| Compound | Symmetry | System | Method | Remark | Result | experiment |
|---|---|---|---|---|---|---|
| AgIn | P4/mmm | -0.5% biaxial strain in the (100) plane | DFT-LDA | - | DOS within ~0.2 eV of E_F 0.333 states/eV per atom; ⟨v_F⟩ 11.93 10⁵ m/s | - |
| GdTl3 | Pm-3m | - | DFT (PBE) | - | volume per atom 27.8 Å^3/atom | volume = 25.79 Å³/atom (diffraction) |
| GaInN₂ | P3m1, no. 156 | - | PBE0 | - | calculated E_g^dir 2.135 eV | In0.5Ga0.5N (alloy, wurtzite, P63mc): band gap = 1.75 eV (film, 295 K, optical absorption) |
| Hg₂Th | P6₃/mmc, no. 194 | (101̄0) biaxial strain, ε_∥ = -3.6%, ε_⊥ = 0 | r2SCAN meta-GGA | - | frequency of the lowest Γ-point optical mode (negative values denote imaginary frequencies) 62.49 cm-1 | - |
| SnHfTe₄ | - | two-dimensional (2D) nanosheet | DFT (PBEsol) | doubtful | work function 5.22 eV | - |
| SrScIr4 | F-43m | - | DFT (PBE) | - | DOS within ~0.2 eV of E_F 0.881 states/eV per atom | - |
| SnSi₇ | P4̄3m, no. 215 | - | PET-OMat-S (machine-learned potential) | - | Vickers hardness H_V from an empirical formula 7.671 GPa; v_L (polycrystal) 7.014 km/s; polycrystalline transverse sound velocity 4.137 km/s; θ_D from the mean sound velocity 486.7 K | - |
| VCrO₄ | P4̄2₁m, no. 113 | biaxially strained by +2.4% in the (100) plane | PET-OMat-S (machine-learned potential) | - | volume per atom 10.5 Å^3/atom | unstrained VCrO4 (Cmcm): volume = 11.38 Å³/atom (diffraction) |
| Co₃RuSi₈ | C2/m, no. 12 | under 20 GPa pressure | DFT (PBE) | - | volume per atom 12.3 Å^3/atom | - |
| ScPO₄ | I4̄, no. 82 | - | PBE+D3(BJ)-ATM | - | frequency of the lowest Γ-point optical mode (negative values denote imaginary frequencies) 60.07 cm-1 | - |
| Ni₄SiGe | P6̄m2, no. 187 | - | PET-OMat-S (machine-learned potential) | - | volume per atom 11.4 Å^3/atom | - |
| Ge₅HfN₈ | Pm, no. 6 | - | DFT (PBE) | - | volume per atom 13.5 Å^3/atom | - |